Computed values

## WSe2 (tungsten(IV) selenide), free-standing 2D crystal, +6% in-plane uniaxial strain perpendicular to the shortest lattice vector
PET-OMAD-S (machine-learned potential) results
energy relative to the unstrained cell: 36.35 meV/atom
uniaxial stress, positive in tension: 5.635 N/m

## ScTaC2 in No. 227
PET-OMAD-S (machine-learned potential) results
formation energy: -0.76 eV/atom

## Bi2TeI in No. 166, -2.4% (0001) biaxial strain
PET-MAD-S 1.6+D3(BJ) (machine-learned potential) results
volume: 37.0 Å³/atom

## LiLaTi2O6 in P4/mmm
SevenNet-l3i5 (machine-learned potential) results
volume: 11.9 Å³/atom

## ε-molybdic anhydride, +0.5% axial strain in the [010] direction
rev-vdW-DF2 results
lattice constant a: 3.897 Å
lattice constant b: 3.721 Å
lattice constant c: 7.238 Å
density: 4.682 g/cm³
mean distance to the nearest neighbour: 1.771 Å
shortest distance from Mo to its first shell of neighbours: 1.684 Å
lab value: MoO3 (P21/m): a = 3.954, b = 3.687, c = 7.095 Å (on the paper's own axes); unstrained MoO3 (rhombic, Pnma): density = 4.7 g/cm³

## Hg3AsSe4I in No. 186, P = 4.5 GPa
DFT-PBEsol results
lattice constant a: 7.620 Å
lattice constant c: 8.917 Å
density: 8.291 g/cm³
mean distance to the nearest neighbour: 2.555 Å
shortest distance from Se to its first shell of neighbours: 2.421 Å
longest distance from Se to its first shell of neighbours: 2.631 Å
lab value: Hg3AsSe4I (P63mc) at ambient pressure: a = 7.705, c = 10.001 Å (single crystal, 293 K, single-crystal X-ray diffraction)

## GeSi2 in No. 156, -2% axial strain in the [0001] direction
DFT-PBEsol results
lattice constant a: 3.917 Å
lattice constant c: 9.357 Å
density: 3.440 g/cm³
mean distance to the nearest neighbour: 2.360 Å
shortest distance from Ge to its first shell of neighbours: 2.376 Å
longest distance from Ge to its first shell of neighbours: 2.391 Å

## CaRuO2Se in No. 123, P = 10 GPa
DFT-PBE results
change in volume: -8.162 %